First-principles data

Task: estimate the PBEsol result for Sr₂LuPO₆ in No. 225.
Answer: bulk modulus 178 GPa

Q: What does HSE06 give for Ir₅Ni in No. 123?
A: The cell volume per atom is 13.4 Å³/atom.

Q: What does PBEsol give for YPd in No. 63 (remark: without LO-TO splitting)?
A: The highest-frequency Γ mode without LO–TO splitting is 172 1/cm.

Q: What does PBEsol give for AlB2PAs2 in Imm2 (+2.4% uniaxial strain along [010]) (remark: without LO-TO splitting)?
A: The highest-frequency Γ mode without LO–TO splitting is 678 1/cm.

Q: What does PET-MAD-S 1.6 (machine-learned potential) give for MgAl₂O₄ spinel in No. 227?
A: The cell volume per atom is 9.4 Å³/atom.
When it is measured, the volume is 9.87 Å³/atom (diffraction).

Q: What does HSE06 give for CuLi in No. 221?
A: The DOS near EF (about ±0.2 eV) is 0.256 states/eV per atom.

Task: estimate the HSEsol result for Fe₈Co₂InSn in No. 139.
Answer: theoretical E_gap 0.00 eV

Q: What does HSE03 give for HfSiS₄ in No. 141?
A: The theoretical minimum vertical band gap is 2.678 eV and the direction-averaged hole mass mh (harmonic mean) is 0.925 m₀.